- HfSi2C3 (P63mc, no. 186): SevenNet-0 (machine-learned potential) volume 12.1 Å³ per atom
- Sr2CuSbO6 (Fm-3m, no. 225), +2% [001] uniaxial strain: DFT (PBEsol) net moment 0.00 μB per atom
- Pd3Bi2AlCl2 (I-4m2, no. 119), P = 2 GPa: PBE+D3(BJ) density of states within about 0.2 eV of the Fermi level 0.310 states/eV per atom
- rock-salt YS (Fm-3m): DFT (r2SCAN) volume 21.1 Å³ per atom [experiment: volume = 20.65 Å³/atom (diffraction)]
- KLaSn2O6 (Fm-3m, no. 225): PBEsol+D3 energy of formation -2.23 eV per atom
- Hg3As2 (Pn-3m, no. 224): DFT (PBE) energy of formation 0.32 eV per atom
- SnC5Si2 (Cm, no. 8): DFT (PBEsol) (remark: doubtful: it includes the strain energy of another functional's geometry) energy of formation 0.60 eV per atom
- GaAlP2 (P3m1, no. 156), +1.6% [0001] uniaxial strain: GFN1-xTB (tight binding) (remark: without LO-TO splitting) top optical phonon 366 cm⁻¹